First-principles data

hafnium zirconium germanide (Hf2ZrGe2) in P4/mbm by PBEsol → bulk elastic modulus 139 GPa
Li5NI2 in Immm by PBEsol → bulk elastic modulus 25 GPa
Nb5Pd intermetallic in Cmmm by SevenNet-0 (machine-learned potential) → bulk elastic modulus 188 GPa
Cu2TeS in Cmc21 by MACE-MPA-0 (machine-learned potential) → bulk elastic modulus 28 GPa
hafnium palladium silicide (Hf3Pd4Si4) in Immm, same cell size and shape as Nb3Pd4Si4 by PET-OMat-S (machine-learned potential) → bulk elastic modulus 198 GPa
tungsten tantalum molybdenum carbide (WTa2Mo2C5) in R3m by PET-OMAD-S (machine-learned potential) → bulk elastic modulus 325 GPa
BaRhCoSnSi in Imm2 by SevenNet-0 (machine-learned potential) → bulk elastic modulus 58 GPa
strontium copper zinc germanide (SrCuZnGe2) in I-4m2 by vdW-DF-C09 → bulk elastic modulus 73 GPa
strontium orthosilicate (Sr2SiO4) in I4/mmm by vdW-DF-C09 → bulk elastic modulus 141 GPa
CSi3 in P-4m2 by r2SCAN → bulk elastic modulus 133 GPa
Ni3Co3Ga2 intermetallic in Pmmm by PBEsol → bulk elastic modulus 207 GPa
VIrGe in P-42m by PBEsol → bulk elastic modulus 195 GPa
rock-salt ZnO in Fm-3m by LDA+U → bulk elastic modulus 216 GPa; vs experiment: bulk modulus = 202.5 GPa (powder, 300 K, high-pressure X-ray diffraction)
Cd2Hg5S4Se3 in R3m by Stillinger-Weber (force field) → bulk elastic modulus 60 GPa
Mn4ZrFe5 in P4/mmm, at 6 GPa by PBEsol → bulk elastic modulus 254 GPa
Mo2Ru3 in P3m1 by PET-OMAD-S (machine-learned potential) → bulk elastic modulus 287 GPa
L12 Cu3Al in Pm-3m by MACE-MPA-0 (machine-learned potential) → bulk elastic modulus 133 GPa
Fe5Si in P-3m1 by PBEsol → bulk elastic modulus 230 GPa
CaCu2SiSe3Te in Amm2, Cm chemical order, 41% hetero-pairs by PET-MAD-S 1.6 (machine-learned potential) → bulk elastic modulus 54 GPa
GeSi8C3 in P3m1 by PET-OMAD-S (machine-learned potential) → bulk elastic modulus 113 GPa
hafnium molybdenum nitride (HfMo2N2) in Immm by PET-OMAD-S (machine-learned potential) → bulk elastic modulus 281 GPa
ZrPtS3Se in Pm by r2SCAN+rVV10 → bulk elastic modulus 39 GPa
CoSn intermetallic in Pm-3m, same cell size and shape as CoAl by PBEsol → bulk elastic modulus 491 GPa
Sc4AgNi2Li intermetallic in R-3m by PBEsol → bulk elastic modulus 88 GPa
strontium gold antimonide (Sr4Au3Sb) in I4/mmm by PET-MAD-S 1.6 (machine-learned potential) → bulk elastic modulus 40 GPa
Ag2AuAl intermetallic in P4/mmm by AM05 → bulk elastic modulus 127 GPa
MoSTe in P63mc by r2SCAN+D3(BJ) → bulk elastic modulus 54 GPa
lanthanum oxide (LaO2) in Fm-3m by PBEsol → bulk elastic modulus 126 GPa
Y2NbCu6 intermetallic in P6/mmm by PBEsol → bulk elastic modulus 113 GPa
TiMo3 intermetallic in Fm-3m, pressure: 5 GPa by optB88-vdW → bulk elastic modulus 242 GPa
strontium tin fluoride (SrSnF6) in R-3m by LDA (remark: doubtful: the cell is unstable against strain in DFT) → bulk elastic modulus 94 GPa
PtTi intermetallic in P213, same cell size and shape as PtAl by PBEsol → bulk elastic modulus 284 GPa